Task: estimate the DFT-PBEsol result for Cs2AgAuCl6 [I4/mmm].
Answer: volume per atom 28.5 Å³/atom
Experiment gives Cs2AgAuCl6 (I4/mmm) a volume of 29.98 Å³/atom (diffraction).

Q: What does MACE-MPA-0 (machine-learned potential) give for ScNi2Zn [P4/mmm]?
A: The volume per atom is 13.9 Å³/atom.

Q: What does PET-OMAD-S (machine-learned potential) give for MgZnPb6S8 [P-1]?
A: The volume per atom is 23.4 Å³/atom.

Task: estimate the DFT-PBEsol result for SrCaGe4O10 [P1].
Answer: volume per atom 11.7 Å³/atom